Simulation summary

Compound & Space group & Case & Functional & Result & measured \\
\hline
SnTiCd₂O₆ & No. 146 & - & DFT-PBEsol & orientationally averaged effective hole mass (harmonic average) 1.243 m₀ & - \\
niobium phosphide (NbP) & No. 109 & - & MACE-MPA-0+D3(BJ) (machine-learned potential) & cell volume per atom 15 Å3/atom & - \\
cubic WCaSr₂O₆ & - & at 8 GPa & vdW-DF-cx & cell volume per atom 13 Å3/atom & WCaSr2O6 (P21/c) at ambient pressure: volume 13.84 Å³/atom (293 K, diffraction) \\
MgZnO2 & P3m1 & +1% biaxial strain in the (0001) plane & HSE06@PBE & theoretical energy gap 3.4 eV & Mg0.5Zn0.5O (alloy): band gap 4.5 eV (film, metastable solid solution) \\
TaSTe & No. 160 & - & DFT-PBEsol & density of states N(E) averaged over approximately EF ± 0.2 eV 0.967 states/eV per atom; ⟨vF⟩ 2.217 10⁵ m/s & - \\
sodium hexafluoroindate (Na₃InF₆) & No. 225 & at 5 GPa & DFT (LDA) & minimum optical phonon frequency ω_min at the Γ point (imaginary modes negative) -167.4 1/cm & - \\
Fe₉SrGe₄ & No. 140 & - & DFT-PBE & magnetization M 1.3 μ_B/atom & - \\
layered lithium niobite & - & (112̄0)-plane biaxial strain: +1% & DFT-PBEsol & lattice parameter along the a axis 2.910 angstrom; c 10.49 angstrom; mass density 5.727 g/cm³; mean distance to the closest neighbouring atom 2.118 angstrom; shortest bond length from Nb to its first coordination sphere 2.127 angstrom; distance from niobium to the furthest atom in its first coordination sphere 2.139 angstrom & unstrained LiNbO2 (P63/mmc): a = 2.921, c = 10.459 Å (diffraction) \\
Y₂Si₃O₉ & No. 193 & at the lattice parameters of La₂Si₃O₉ & DFT-PBE & electron band mass 0.63 m₀ & - \\
AgSbNb₂O₇ & No. 119 & at 2.5 GPa & PET-MAD-S 1.6+D3(BJ) (machine-learned potential) & cell volume per atom 14 Å3/atom & - \\
Sr4Ti3O10 & I4/mmm & +1.6% uniaxial strain along [100], other dimensions held & PET-OMat-S (machine-learned potential) & strain energy 2.630 meV/atom; uniaxial normal stress (compression negative) 3.966 GPa & - \\
L10 iron palladium & No. 123 & spins antiparallel between neighbouring (001) planes & r2SCAN+rVV10 & magnetization M 0.0 μ_B/atom & Fe0.5Pd0.5 (alloy, Fm-3m): saturation moment per atom 1.586 μB \\